Ga3AlP4 [Pmm2, #25], uniaxial strain ∥ [001]: -2% by GFN1-xTB (tight binding) → volume 22.1 Å³/atom
MnAl2B6 [C2/m, #12] by MACE-MPA-0 (machine-learned potential) → volume 8.1 Å³/atom
NiPdGe2Co4O8 [C2/m, #12] by MACE-MPA-0 (machine-learned potential) → volume 11.0 Å³/atom
CeTi2Ga2Sb [P4mm, #99], at 2 GPa by GGA-PBE → volume 21.0 Å³/atom
Ti4CoAlN2 [P-6m2, #187], uniaxial strain ∥ [0001]: -1.5% by WC → volume 12.1 Å³/atom
Ni4SiGe3 [P21/m, #11], under biaxial strain of -0.8% in the (010) plane by PET-OMat-S (machine-learned potential) → volume 13.2 Å³/atom
HfSi6C4Ge3 [R3m, #160] by PET-OMAD-S (machine-learned potential) → volume 14.2 Å³/atom
zinc-blende indium bismuthide by LDA → volume 37.2 Å³/atom; vs measured: InBi (P4/nmm): volume 29.88 Å³/atom (diffraction)
HfTa2NbC4 [Cm, #8], under biaxial strain of -2.25% in the (001) plane by PET-MAD-S 1.6 (machine-learned potential) → volume 11.1 Å³/atom
W3Ti2Al4 [C222, #21] by EAM (force field) → volume 17.6 Å³/atom
Eu2SrCo6P6 [Immm] by PBE+U → volume 16.4 Å³/atom
Ti3TaSi4 [Pmmm, #47] by r²SCAN → volume 14.8 Å³/atom